HSE06 predicts that TiCuZnIn (space group Pmmm) (remark: doubtful: it relaxed to a cell whose proportions differ from the given one's by over 8%) has a computed electronic band gap of 0.0 eV. Measurements on unstrained InAs0.4Sb0.6 (alloy, F-43m) find an optical gap of 0.1 eV (298 K, approximate composition of gap minimum; may be raised by Moss-Burstein shift, optical absorption). r2SCAN predicts that ordered InAs0.4Sb0.6 (space group Imm2) (under biaxial strain of -4.5% in the (001) plane) has a computed electronic band gap of 0.0 eV. HSE03 gives CaSn2Se3 (space group Immm) a computed electronic band gap of 0.7 eV. PBE0-1/3 predicts that ordered Cs1.5Rb0.5S (space group P-4m2) (at 1.5 GPa) has a computed electronic band gap of 4.2 eV. PBEsol+DMFT gives Cs2VI3F (space group Immm) ([010] axis strained by +3%, remaining dimensions unchanged) a computed electronic band gap of 3.0 eV. HSE06 predicts that Hf2CuGa (space group Amm2) has a computed electronic band gap of 0.0 eV. HISS predicts that ordered AlSCl0.5Br0.5 (space group Cm) has a computed electronic band gap of 5.0 eV. r2SCAN gives Mg3Au2Cu (space group Cmmm) (lattice fixed to that of Mg3Ir2Cu) a computed electronic band gap of 0.0 eV. As measured, AgAlO2 (R-3m) has a band gap of 3.2 eV (3-layer polytype, powder, diffuse reflectance). GLLB-SC predicts that delafossite AgAlO2 (space group R-3m) has a computed electronic band gap of 2.6 eV. vdW-DF3-opt1 predicts that cristobalite-type BPO4 (space group I-4) (at 4 GPa) has a computed electronic band gap of 7.5 eV. When In0.6Al0.4P (alloy, P63mc) is measured, the band gap is 2.23 eV (nanostructure, 300 K, photoluminescence). HISS predicts that ordered In0.6Al0.4P (space group I-4m2) (under biaxial strain of +2% in the (001) plane, other dimensions fixed) has a computed electronic band gap of 2.3 eV. HSE06 gives LuAu4Sn (space group P6/mmm) a computed electronic band gap of 0.0 eV. r2SCANh predicts that ordered Mg0.5Cd0.5Se0.5Te0.5 (space group R3m) has a computed electronic band gap of 2.0 eV. HSE06 gives Pb2MgSSe2 (space group Imm2) a computed electronic band gap of 1.0 eV. HISS predicts that ordered ZrS1.5Te0.5 (space group P3m1) (under biaxial strain of -0.5% in the (0001) plane) has a computed electronic band gap of 0.0 eV. optPBE-vdW gives Cd3Se2Te (space group P3m1) (remark: doubtful: the gap is so narrow that the bands may be crossed or inverted) a computed electronic band gap of 0.0 eV. In the lab, GaN (zincblende, F-43m) at ambient pressure shows a band gap of 3.3 eV (0 K). HSE06 predicts that zinc-blende GaN (at 12 GPa) has a computed electronic band gap of 3.4 eV. HSE06 gives Ca3Mg (space group Pm-3m) a computed electronic band gap of 0.0 eV. LDA gives Ba2AgO4 (space group I4/mmm) a computed electronic band gap of 0.0 eV. PBEsol predicts that Al2B6N5P3 (space group P3m1) (under biaxial strain of -4.5% in the (0001) plane, other dimensions fixed) has a computed electronic band gap of 0.0 eV. TASK gives CuBOSe (space group Cc) (at 6 GPa) a computed electronic band gap of 1.9 eV. HSE03 gives NiAl2 (space group P-62m) (lattice fixed to that of IrAl2) a computed electronic band gap of 0.0 eV. mBEEF predicts that SrAgSb (space group P63mc) (lattice fixed to that of CaAgSb) (remark: doubtful) has a computed electronic band gap of 0.0 eV. TASK predicts that Hf3TaN4 (space group Pmm2) ([100] axis strained by +2.25%, remaining dimensions unchanged) has a computed electronic band gap of 0.0 eV.